| Compound | Space group | Case | Method | Remark | Result | measured |
|---|---|---|---|---|---|---|
| YSbO4 | P2/c | - | DFT-PBE | - | mean distance from Sb to its 6 nearest neighbours 2.029 Å | - |
| monoclinic InGaSSe | Cm, no. 8 | nanosheet, 1-layer slab | PET-OMAD-S+D3(BJ) (machine-learned potential) | - | cleavage energy 0.5 J/m2 | - |
| orthorhombic ZrTiSi₄ | F222, no. 22 | (1 1 0) face, 6.4 Å thick film | DFT-PBEsol | - | work function 4.0 eV | - |
| MoReS2Te2 | Imm2 | neutral Te vacancy (next to 1 Mo and 2 Re), 24-atom cell, from the pure elements | r²SCAN+SOC | doubtful: it includes the strain energy of another functional's geometry | formation energy 2.1 eV | - |
| WMoSe3Te | P3m1 | neutral Te-on-Mo antisite, 24-atom cell, from the pure elements | PET-MAD-S 1.6+D3(BJ) (machine-learned potential) | - | formation energy 4.9 eV | - |
| cubic Ru (elemental ruthenium) | Im3̄m, no. 229 | - | DFT-r2SCAN | - | density of states within about 0.4 eV of the Fermi level 1.816 states/eV per atom; elastic constant C11 58.29 GPa; elastic constant C12 429.5 GPa; elastic constant C44 183.9 GPa | - |
| monoclinic MgZn₂S₃ | Cm, no. 8 | (0 1 0) face, 5.7 Å thick film | SCAN | - | ionization energy 6.0 eV | - |
| Y2ScInN4 | R-3m | (11-20) surface, 8.3 Å film | DFT (LDA) | - | electron affinity 3.0 eV | - |
| tetragonal LaMnAs | P4/nmm, no. 129 | (1 0 0) face, 8.0 Å thick film | DFT-PBEsol | - | density of states within about 0.2 eV of the Fermi level 0.900 states/eV per atom; spin polarisation near the Fermi level -15.69 %; largest spin moment on one atom 1.797 μB | - |
| Ge3Si | C2/m | - | SevenNet-l3i5 (machine-learned potential) | - | formation energy 0.0 eV/atom | - |
| NaSc3HgSb3As | R3m | - | vdW-DF-C09 | - | mean electron effective mass 0.14 m_e | - |
| 3R-calcium disilicide | - | neutral V_Si, -1.2% biaxial strain in the (0001) plane, 48-atom supercell | DFT-PBEsol | - | mean outward shift of the defect site's first shell of neighbours -0.119 Å; largest shift of a host atom 0.122 Å | - |
| RbSrCO3F | - | (11-20) film, about 8 Å thick | DFT-PBEsol | - | electron affinity 1.7 eV | - |
| monoclinic CdSnI₃Br | Cm, no. 8 | nanosheet, 2 monolayers | DFT (LDA) | - | hole mass (harmonic mean over directions) 0.742 m_e | - |
| orthorhombic GaAl₃N₄ | Pmn2₁, no. 31 | neutral Al_Ga, 32-atom supercell, referenced to the pure elements | PBE+D3(BJ) | doubtful: it includes the strain energy of another functional's geometry | formation energy -2.0 eV | - |
| Sc2ZnAl | Fm-3m | - | DFT-PBEsol | - | lattice constant a 6.665 Å | - |
| 3C-carborundum | F4̄3m, no. 216 | (1 1 0) face, film thickness: 12.3 Å, termination: H | DFT-PBE | - | ionization energy 5.1 eV | - |
| rhombohedral ScInGa₂O₆ | R3, no. 146 | Zn_Ga (site 2 of 2), x_Zn = 25% | DFT-HSE06 | - | calculated widest gap near the Fermi level 3.960 eV; calculated gap between filled and empty levels 0.000 eV; net spin moment of the cell 1 μB; largest spin moment on one atom 0.132 μB | - |
| 3R-MoSSe | R3m | sheet, 2 layers | HSE06@PBE | - | calculated band gap 1.4 eV | MoSSe (P3m1): band gap 1.96 eV (film, 1 layer, 13 K, scanning tunnelling spectroscopy) |
| Hf2Zr2CN3 | R3m | (11-20) surface, 8.1 Å film | DFT-r2SCAN | - | work function 3.0 eV | - |
| tetragonal MgSn₂ZnO₄ | P4/mmm, no. 123 | - | MACE-MPA-0 (machine-learned potential) | doubtful: the cell and its end members may not have kept one structure | energy of mixing from Mg3ZnO4 and Sn3ZnO4 in the Pm-3m structure 159.4 meV/atom | - |
| TaPt₃S₈ | - | nanosheet | DFT-PBE | - | mean distance to the nearest neighbour 2.418 Å; height between the outermost atoms 2.655 Å; lattice constant a 7.104 Å; mean distance from Ta to its 6 nearest neighbours 2.485 Å; mean distance from Pt to its 6 nearest neighbours 2.415 Å | - |
| SrIn2Al2 | Imm2 | (100) surface, 4.7 Å film | PET-OMat-S (machine-learned potential) | - | surface energy 0.6 J/m2 | - |
| monoclinic TiIrSi₂ | P2₁/m, no. 11 | (0 0 1) face, 18.1 Å thick film | WC | - | calculated band gap 0.0 eV | - |
| ZrGe2Si3N8 | C2/m | - | MACE-MPA-0 (machine-learned potential) | - | formation energy -0.5 eV/atom | - |
| tetragonal ZrSiO₄ (zirconium(IV) silicate) | I4̄m2, no. 119 | - | HSE06@PBE | - | calculated smallest direct gap 5.260 eV | - |
| trigonal Hf₃S₅Se | P3m1, no. 156 | - | r²SCAN+D3(BJ) | - | lattice constant a 3.640 Å; lattice constant c 17.77 Å | - |
| MgZnSe2 | R3m | (11-20) surface, 6.1 Å film | DFT-r2SCAN | - | electron affinity 3.2 eV | - |
| O3-NaRhO₂ | - | +0.75% biaxial strain in the (0001) plane | DFT-PBEsol | - | lattice constant a 3.145 Å; lattice constant c 15.13 Å | unstrained NaRhO2 (R-3m): a = 3.097, c = 15.527 Å (diffraction) |
| monoclinic SiSn | Cm, no. 8 | - | DFT-PBEsol | - | volume 27 Å³/atom | - |
| W | Im-3m | (110) surface, 4.5 Å film | DFT-r2SCAN | - | density of states within about 0.2 eV of the Fermi level 0.887 states/eV per atom | - |
| CdZnTe₂ | - | (112̄0)-oriented slab, approximately 9 Å thick, {110} in cubic notation, with selenium replacing the outermost tellurium | DFT-PBEsol | - | mean distance to the nearest neighbour 2.564 Å; height between the outermost atoms 6.973 Å; distance from a replaced site to the nearest atom of the rest of the film 2.403 Å | - |